Calculated properties

Formula & Symmetry & Case & Functional & Volume per atom [Å³/atom] & observed \\
\hline
Sc3Co2Zn & P4/mmm & spins ferromagnetic & r²SCAN & 17 & - \\
simple cubic phosphorus & - & 2.5 GPa & r²SCAN+D3(BJ) & 14 & P (Cmce) at ambient pressure: volume = 19.03 Å³/atom (293 K, diffraction) \\
MoO₅Ta & P4/nmm & - & AM05 & 14 & - \\
wurtzite cadmium telluride & P6₃mc & biaxially strained by -1.6% in the (101̄0) plane & r²SCAN & 35 & unstrained CdTe (F-43m): volume = 34.01 Å³/atom (diffraction) \\
AgV₃ & Pm3̄m & 5 GPa & GGA-PBEsol & 14 & - \\
NS₃Sn & R3̄ & - & r²SCAN+rVV10 & 20 & - \\
CNa₄SeSr & P6̄m2 & - & r²SCAN & 24 & - \\
NiTa & Pm3̄m & - & mBEEF & 14 & - \\